DFT results

crystal, symmetry, case, measured, method, remark, result
yttrium indium oxide Y3InO6, P1, -, -, r2SCAN, -, magnetic moment per atom 0.00 μB per atom
Bi6O8S, R-3, -, -, r2SCAN, -, shear modulus G 22 GPa; elastic modulus 47 GPa
AlMo2C MAX phase, P63/mmc, -, -, PBEsol, -, computed VBM–CBM gap 0.00 eV
magnesium palladium antimonide MgPd2Sb, Fm-3m, -, -, r2SCAN+rVV10, -, bulk modulus K 124 GPa
CrBaP2O7, P-1, -, -, r2SCAN+U, -, shear modulus G 25 GPa; elastic modulus 66 GPa
BiSbO4, P21/c, -, -, r2SCAN, -, theoretical density 8.12 g cm⁻³; E_hull (compound itself excluded from the hull) 34 meV per atom; atomization energy per atom 4.18 eV/atom
Fe2Al3Si, Fd-3m, -, -, r2SCAN, -, bulk modulus K 135 GPa
Rb16K7Rh8SnCl48, Cm, -, -, HSEsol, the magnetic order is undecided, maximum atomic magnetic moment μ_max 0.67 Bohr magnetons; net magnetization 0.00 T
Ir8SbAs23(001) surface, Pm, -, -, r2SCAN, may be polar, specific surface energy 1.25 J/m2
CaHfN2, R-3m, -, -, r2SCAN, -, theoretical density 7.89 g cm⁻³; E_hull (compound itself excluded from the hull) -187 meV per atom; atomization energy per atom 6.35 eV/atom
gallium iridium oxide Ga2IrO6, Pnnm, -, -, r2SCAN, -, "maximum atomic magnetic moment μ_max 0.39 Bohr magnetons; net magnetization 0.00 T; magnitude of the spin polarisation P at the Fermi energy 0.00 %; lowest energy among non-FM spin configurations, referenced to FM -18 meV per magnetic atom"
Cu5Ge2Se7, C2, -, -, r2SCAN, -, magnetic moment per atom 0.00 μB per atom
RhBiSb, P21/c, -, -, RPBE, on (100), EDL capacitance calculated with the RPBE functional 18.0 μF/cm²; potential of zero charge (RPBE) -0.48 V
lanthanum cobalt nitride LaCoN3, C2/m, -, -, r2SCAN, -, magnetic moment per atom 0.00 μB per atom
Cu2HgSnTe4, I-42m, interstitial H, -, a hydrogen-like model (on r2SCAN's band mass), a hydrogen-like estimate, donor depth below E_c 0.01 eV; depth ΔE of the deepest defect level from the closer of E_c and E_v 0.01 eV
Sr2Sb2O7 weberite(103) surface, -, -, -, r2SCAN+rVV10, may be polar, specific surface energy 1.67 J/m2
tin telluride Sn5Te7, C2/m, nitrogen interstitial, -, r2SCAN+rVV10, -, binding energy (BE) of one additional N atom -1.85 eV; relaxation volume of one N interstitial 9.3 Å^3; net spin moment change of the simulation cell after inserting one nitrogen atom 0.00 Bohr magnetons
titanium silver nitride Ti3AgN, Cmcm, -, -, r2SCAN, -, formation energy from the elements -0.84 eV/atom
Fe-Co-Ga compound FeCo5Ga6, Immm, -, -, r2SCAN, -, theoretical density 9.05 g cm⁻³; E_hull (compound itself excluded from the hull) 73 meV per atom; atomization energy per atom 3.92 eV/atom; N(E_F) 0.30 per eV per atom
CuZn2AlS4, I-4, -, -, r2SCAN, -, theoretical density 3.83 g cm⁻³; E_hull (compound itself excluded from the hull) 3 meV per atom; atomization energy per atom 3.75 eV/atom
ScGeO, P4/nmm, (100) surface, -, r2SCAN, -, specific surface energy 1.06 J/m2
copper manganese aluminum oxide Cu8MnAl15O32, C2/m, -, -, r2SCANh, -, computed VBM–CBM gap 0.00 eV
uranium hafnium nitride UHf4N5, R-3m, (10-11)-oriented surface, -, r2SCAN, -, specific surface energy 2.35 J/m2
zinc molybdenum oxide ZnMoO4, P-1, -, "optical gap = 3.96 eV (roughly, as the cut-off of a 2 mm thickness, at an unstated temperature, by optical transmission, on a single crystal)", HSE06, -, computed min. direct gap 5.17 eV
ScAlGe, Cmcm, neutral Sc vacancy, -, r2SCAN, -, change in net magnetic moment per vacancy 0.00 Bohr magnetons
RbCu2In9, P6/mmm, -, -, r2SCAN+rVV10, -, magnetic moment per atom 0.00 μB per atom
Zr-Ga compound Zr3Ga5, Cmcm, -, -, r2SCAN, -, volume 17.7 Å³/atom
Al2Te3, Pmmn, -, -, G0W0@r2SCAN (with r2SCAN's spin-orbit coupling added), -, computed E_g^dir (G0W0+SOC) 1.98 eV; computed G₀W₀+SOC gap difference E_g(direct) − E_g(fundamental) 0.25 eV
scandium titanium nitride Sc5TiN4, C2/m, -, -, r2SCAN, -, formation energy from the elements -1.67 eV/atom
manganese iron sulfide Mn3FeS6, R-3, (11-23)-oriented surface, -, r2SCAN+rVV10, perhaps lowered by a distortion, specific surface energy 0.55 J/m2
potassium sodium copper oxide KNa2CuO2, I4mm, (101)-oriented surface, -, r2SCAN, may be polar, specific surface energy 0.52 J/m2
strontium indium oxide Sr6In2O, Fm-3m, -, -, r2SCAN, -, volume 33.6 Å³/atom